Calculated properties

At the GW (G0W0 from PBE) level, vacancy-ordered double perovskite Cs₂SnCl₆ in Fm-3m (at 2 GPa) shows a theoretical E_g of 4.9 eV. Experimentally, Cs2SnCl6 (vacancy-ordered double perovskite, Fm-3m) at ambient pressure has a band gap of 3.9 eV. According to PBE0, rhombohedral ordered Sc₀.₇₅Al₀.₂₅N in R-3m has a theoretical E_g of 2.0 eV. At the DFT-PBE level, Pt2Bi in P4/nmm (+1% biaxial strain in the (100) plane, other dimensions held) shows a theoretical E_g of 0.0 eV. According to RPBE, cubic Na₂LiInF₆ in Fm-3m has a theoretical E_g of 5.3 eV. According to GW (G0W0 from PBE), rhombohedral NaHF₂ in R-3m has a theoretical E_g of 11.3 eV. At the DFT-PBE level, trigonal ordered W₀.₅Mo₀.₅Se₂ in P-3m1 shows a theoretical E_g of 0.8 eV. Measurements on W0.5Mo0.5Se2 (monolayer, P63/mmc) find an optical gap of 1.65 eV (monolayer, 12 K, photoluminescence). According to mBJ, anatase HfO₂ has a theoretical E_g of 6.1 eV. As measured, HfO2 (monoclinic, P21/c) has a band gap of 5.7 eV. According to GW (G0W0 from PBE), rhombohedral BiSb₃Se₃Te₃ in R3m has a theoretical E_g of 0.3 eV. At the DFT-PBEsol level, GaAlAsSb in I212121 shows a theoretical E_g of 0.7 eV. According to GFN1-xTB (tight binding), rhombohedral ordered Ge₀.₉Si₀.₁ in R3m (biaxially strained by -1.2% in the (0001) plane) (remark: doubtful: the gap is so narrow that the bands may be crossed or inverted) has a theoretical E_g of 0.1 eV. At the rev-vdW-DF2 level, hexagonal WNbP₂Br₂ in P-6m2 (biaxially strained by +1.6% in the (0001) plane) shows a theoretical E_g of 0.0 eV. At the GFN1-xTB (tight binding) level, rhombohedral ordered Ge₀.₇₅Si₀.₂₅ in R-3m (biaxially strained by +2% in the (0001) plane) shows a theoretical E_g of 0.0 eV. According to GW (G0W0 from LDA), cuprite (Cu₂O) has a theoretical E_g of 1.4 eV. When it is measured, the band gap is 2.17 eV (cuprite). According to DFT-PBEsol, Hf2Ir3Pt3B2 in P4mm has a theoretical E_g of 0.0 eV. According to PBEsol+D3, melilite-type Sr₂MgSi₂O₇ (lattice parameters set to Sr₂MgGe₂O₇ values) has a theoretical E_g of 4.2 eV. Measurements on unstrained Sr2MgSi2O7 (P-421m) find an optical gap of 7.0 eV (roughly, between 10 K and room temperature, from the excitation spectra of Eu²⁺). At the DFT-PBE level, zinc-blende InAs in F-43m (-1% uniaxial strain along [111]) shows a theoretical E_g of 0.0 eV. Measurements on unstrained InAs (F-43m) find a band gap of 0.36 eV. According to HSE06@PBE, In6AsPO8 in P23 has a theoretical E_g of 0.5 eV. According to WC, hexagonal NbWIr₆ in P-6m2 (-1% uniaxial strain parallel to [0001]) has a theoretical E_g of 0.0 eV. According to DFT (LDA), a freestanding sheet of CdTeMoO₆ has a theoretical E_g of 3.2 eV. At the DFT (r2SCAN) level, tetragonal AgAs₂ in I4/mmm shows a theoretical E_g of 0.0 eV. At the hybrid DFT (HSE06) level, monoclinic BiSbSe₂Te in P2/m shows a theoretical E_g of 0.7 eV. Experimentally, BiSbSe2Te (alloy, R-3m) has a band gap of 0.26 eV (5 K, onset of infrared transmittance). According to WC, monoclinic Sn₂C₃Si₃ in Cm has a theoretical E_g of 0.0 eV. At the DFT-PBE level, TiMoCoAu in P4mm (+0.8% biaxial strain in the (001) plane) shows a theoretical E_g of 0.0 eV. At the HSE06@PBE level, tetragonal Cs₂BaSnI₆ in P4/m (biaxially strained by +1% in the (001) plane) shows a theoretical E_g of 2.2 eV. According to rSCAN, cubic VN in Fm-3m (lattice parameters set to NbN values) has a theoretical E_g of 0.0 eV. Experimentally, unstrained VN (NaCl type, Fm-3m) has a band gap of 0 eV (a metal, no gap). According to HSE06@PBE, alpha-Al₂O₃ in R-3c has a theoretical E_g of 7.6 eV. In experiments on Al2O3 (R-3c), the band gap is 9.1 eV (corundum, 300 K, normal-incidence specular reflectance). According to PBE+SOC, orthorhombic Ti₂NbVSi₄ in Pmmm (+3% (001) biaxial strain, out-of-plane dimension fixed) has a theoretical E_g of 0.0 eV. At the vdW-DF-cx level, cubic SrAg₂ in Fd-3m (lattice parameters set to NaAg₂ values) shows a theoretical E_g of 0.0 eV. At the DFT-PBEsol level, rhombohedral TeSO₆ in R-3 (at 1.5 GPa) (remark: doubtful) shows a theoretical E_g of 1.4 eV. At the PBE+rVV10L level, hexagonal Al₂NP in P-6m2 shows a theoretical E_g of 0.3 eV. At the DFT (r2SCAN) level, Rb2HgF4 in I4/mmm shows a theoretical E_g of 2.3 eV. At the DFT (LDA) level, rhombohedral KLaO₂ in R-3m (biaxially strained by +2.4% in the (10-10) plane) shows a theoretical E_g of 3.5 eV.